Calculated properties

crystal & symmetry & system & method & V/N [A^3/atom] & experiment \\
\hline
Hg$_7$S$_5$SeTe & R3m & - & Stillinger-Weber (force field) & 26.6 & - \\
Si$_2$H$_4$O$_2$SSe & Pc & - & HSE06+D3 & 14.6 & - \\
scheelite-type ScVO4 & I41/a & +0.5% biaxial strain in the (001) plane & r²SCAN & 10.5 & unstrained ScVO4 (I41/amd): volume = 11.72 Å³/atom (diffraction) \\
ordered Ge$_{0.5625}$Si$_{0.4375}$ & P3m1 & - & GFN1-xTB (tight binding) & 23.2 & - \\